Calculated properties

Compound, Space group, System, Functional, Remark, Result, measured
GaNaK₂As₂, "Ibam, orthorhombic", "-3% biaxial strain in the (001) plane, other dimensions held", SCAN, -, mean electron mass 0.77 electron masses, -
Cd₄SSe₂Te, "P3m1, trigonal", -, GGA-PBE, doubtful: the gap is so narrow that the bands may be crossed or inverted, calculated smallest direct gap 0.032 eV, -
rock-salt MgSe, -, -, DFT-LDA, -, volume 20 Å³ per atom, -
Ti₂ZrPb₃O₉, "Pmm2, orthorhombic", -0.75% uniaxial strain along [100], GGA-PBEsol, -, lattice constant a 3.934 Å; lattice constant b 11.79 Å; lattice constant c 4.302 Å; density 7.927 g/cm³; mean distance to the nearest neighbour 2.019 Å; shortest distance from Pb to its first shell of neighbours 2.483 Å, -
SnGeSe₄, "Cmmm, orthorhombic", -, LAK, -, calculated band gap 0.0 eV, -
Ni₅Ca, "P6/mmm, hexagonal", -, GGA-PBE, -, density of states within about 0.2 eV of the Fermi level 1.182 states/eV per atom; spin polarisation near the Fermi level -41.26 %; largest spin moment on one atom 0.477 μB, -
CrNb₃Ti₂N₆, "P3m1, trigonal", +2% uniaxial strain along [11-20], GGA-PBE, -, net moment 0.2 μB per atom, -
SnBa₃S₅, "I4/mcm, tetragonal", +3% biaxial strain in the (001) plane, GGA-PBEsol, -, mean electron mass 0.66 electron masses, -
Sn3GeSi2N8, Pm, +1.5% biaxial strain in the (001) plane, GGA-PBEsol, doubtful, hole mass (harmonic mean over directions) 1.805 m_e, -
L12 TaIr3, Pm-3m, -, PET-MAD-S 1.6 (machine-learned potential), -, volume 15 Å³ per atom, volume 14.70 Å³/atom (diffraction)
Ti₃SrPb₂O₉, "Amm2, orthorhombic", on the lattice of Ba2SrTi3O9, GGA-PBEsol, -, hole mass (harmonic mean over directions) 0.715 m_e, -
HfNbCSi, R3m, -, PET-OMAD-S (machine-learned potential), -, energy of formation -0.7 eV per atom, -
NaSb, P63/mmc, started as wurtzite, r2SCAN+D4, doubtful, mean Fermi velocity 3.468 10⁵ m/s, -
Sn₃CdS₃Te, "Pmm2, orthorhombic", -, GGA-PBEsol, doubtful, density of states within about 0.2 eV of the Fermi level 0.105 states/eV per atom, -
LiBa2Fe3O6, Fmmm, -, r²SCAN, -, net moment 0.0 μB per atom, -
Al₄Cu₃Pt, "P4/mmm, tetragonal", +3% biaxial strain in the (001) plane, GGA-PBEsol, -, volume 14 Å³ per atom, -
HfWTi2O8, Pmm2, +0.75% biaxial strain in the (001) plane, GGA-PBEsol, -, "density of states within about 0.4 eV of the Fermi level 0.144 states/eV per atom; energy relative to the unstrained cell 1.001 meV/atom; mean in-plane stress, positive in tension 1.260 GPa", -
Ta₃NbSi₄, "Pmmm, orthorhombic", at 5 GPa, r²SCAN, -, volume 15 Å³ per atom, -
ZnCdMg₂O₄, "P4/mmm, tetragonal", -, GGA-PBEsol, -, calculated smallest direct gap 2.205 eV, -
ZrGe₂SiO₈, "Cmmm, orthorhombic", -, rigid-ion Morse (force field), -, energy relative to the Cmm2 order 1.917 meV/atom, -
ZrPbO₃, "P4mm, tetragonal", -0.75% biaxial strain in the (100) plane, GGA-PBE, -, "energy relative to the unstrained cell 1.344 meV/atom; mean in-plane stress, positive in tension -1.689 GPa", -
Mo₄Se₅Te₃, "Cm, monoclinic", -, optB88-vdW, -, mean electron mass 0.91 electron masses, -
RuCoPtNi, Pmm2, -, PET-OMat-S (machine-learned potential), -, energy of formation 0.0 eV per atom, -
MnCdS₂, "P3m1, trigonal", -, GGA-PBE, not the ground state, lowest optical phonon at the zone centre (negative if imaginary) 50.96 cm⁻¹, -
Al₂GaAs₂Sb, "P3m1, trigonal", -, r²SCAN, -, elastic Debye temperature 339.9 K, -
PdK₂F₆, "Fm-3m, cubic", -, GGA-PBEsol, -, calculated smallest direct gap 2.156 eV, -
Ga, "Cmce, orthorhombic", -, GGA-PBE, -, bulk modulus 49 GPa, "bulk modulus 56.9 GPa (pseudotetragonal, 273 K)"
SnMn₂NiO₆, "R3, rhombohedral", +1.5% biaxial strain in the (0001) plane, GGA-PBE, -, "largest spin moment on one atom 3.995 μB; energy relative to the unstrained cell 3.980 meV/atom; mean in-plane stress, positive in tension 4.158 GPa", -
W₄Se₇S, "Cm, monoclinic", -, GGA-PBEsol, doubtful, mean electron mass 0.44 electron masses, -
PdTiSi₂, "P2₁/m, monoclinic", -, PBEsol+SOC, -, density of states within about 0.2 eV of the Fermi level 0.334 states/eV per atom, -
Cs2TiCl6, Fm-3m, -, GGA-PBEsol, -, volume 29 Å³ per atom, volume 29.64 Å³/atom (diffraction)
ZnSiS₃, "Cc, monoclinic", +3% uniaxial strain along [001], GGA-PBE, -, calculated smallest direct gap 2.657 eV, -